First-principles data

crystal  symmetry  case  measured  method  remark  result
Cd4Hg2Se2TeS3  C2  -  -  WC  -  calculated minimum direct band gap 0.157 eV
CaPdAg  Imma  on the lattice of CaPdCu  -  rev-vdW-DF2  -  density of states within about 0.2 eV of the Fermi energy 0.294 states/eV per atom
In3BiSb4O12  P1  -  -  r²SCAN  doubtful: the cell and its end members may not have kept one structure  energy relative to the composition-weighted average of BiSbO3 and InSbO3 in their Pna21 forms 16.75 meV atom⁻¹
Mo2PtB2  Immm  on the lattice of Mo2CoB2  -  r2SCAN+SOC  -  density of states within about 0.2 eV of the Fermi energy 0.361 states/eV per atom
YOs2Al2B  P4/mmm  -  -  TM  -  mean atomic volume 16 Å3/atom
Hf3C2N  P-3m1  +5.4% shear strain between [0001] and [1-100]  -  SevenNet-0 (machine-learned potential)  without LO-TO splitting  highest-frequency Γ mode without LO–TO splitting 620 1/cm
CaPdO3  P63mc  on the lattice of BaPdO3  -  LAK  -  calculated minimum direct band gap 2.289 eV
LaScO2S  P4mm  -  -  PET-OMat-S (machine-learned potential)  -  lowest optical-branch frequency at the BZ center (negative for an imaginary mode) 160.3 1/cm; isotropic average of the lattice thermal conductivity tensor at 300 K 12.59 W m-1 K-1; phonon thermal conductivity perpendicular to the c-axis at 300 K 14.34 W m-1 K-1; c-axis lattice thermal conductivity at 300 K 9.087 W m-1 K-1; orientation-averaged phonon thermal conductivity at 300 K for isotopically pure material 12.62 W m-1 K-1
AuGeAs2  C2/m  -  -  HSE06  -  lowest optical-branch frequency at the BZ center (negative for an imaginary mode) -38.24 1/cm
MoIr  Cmmm  -  MoIr (Pmma): band gap 0 eV (a metal, no gap)  HISS+SOC  -  calculated bandgap 0.0 eV
AgScSe2  I-42d  on the lattice of AgInSe2  -  HSE06  -  calculated minimum direct band gap 2.984 eV
Sc2GaSi2  P4/mbm  -  -  optPBE-vdW  -  mean atomic volume 18 Å3/atom
PbTiO3  P21/m  -1.5% biaxial strain in the (100) plane  -  PBEsol  -  E_strain 1.481 meV atom⁻¹; mean in-plane stress σ∥ (positive = tensile) -1.014 GPa
CuCd2GaSe4  I-4  -3.6% biaxial strain in the (110) plane, other dimensions held  -  SevenNet-l3i5 (machine-learned potential)  -  E_strain 26.06 meV atom⁻¹; mean in-plane stress σ∥ (positive = tensile) -4.788 GPa
SrPdNiZn  R3m  -  -  PBEsol  -  lowest optical-branch frequency at the BZ center (negative for an imaginary mode) 60.76 1/cm
Sr2MnZnO2Se2  Cm  -  -  r²SCAN  -  largest normal-mode wavenumber at the simulation cell's Brillouin-zone center 613.2 1/cm; largest single-site spin moment (m_max) 3.903 μ_B
ordered Ga0.75Al0.25N  P3m1  -2.4% biaxial strain in the (0001) plane  -  PET-MAD-S 1.6 (machine-learned potential)  -  E_strain 18.39 meV atom⁻¹; mean in-plane stress σ∥ (positive = tensile) -11.46 GPa
LaGa6Al  P4/mmm  -  -  HSE06  -  lowest optical-branch frequency at the BZ center (negative for an imaginary mode) 32.00 1/cm
Zn4SSe3  P3m1  at 6 GPa  -  HSE06  -  lowest optical-branch frequency at the BZ center (negative for an imaginary mode) 41.01 1/cm
Heusler ScCu2In  Fm-3m  +1% biaxial strain in the (001) plane  unstrained ScCu2In (Fm-3m): volume 16.09 Å³/atom (diffraction)  MS-PBEl  -  mean atomic volume 16 Å3/atom
Ca2Al2Se5  P-3m1  -  -  MACE-MPA-0+D3(BJ) (machine-learned potential)  -  mean atomic volume 26 Å3/atom
ordered CdSnAs0.5Sb1.5  C2  +3% uniaxial strain along [100], other dimensions held  -  GAM  -  lowest optical-branch frequency at the BZ center (negative for an imaginary mode) 38.72 1/cm
In4Se3S2  C2/m  -  -  PBEsol  -  lowest optical-branch frequency at the BZ center (negative for an imaginary mode) 56.26 1/cm
alpha-GeTe  R3m  +1% uniaxial strain along [1-100], other dimensions held  unstrained GeTe (rhombohedral, R3m): highest zone-centre phonon 123 cm⁻¹ (A1 mode, Raman)  MACE-MPA-0 (machine-learned potential)  without LO-TO splitting  highest-frequency Γ mode without LO–TO splitting 141 1/cm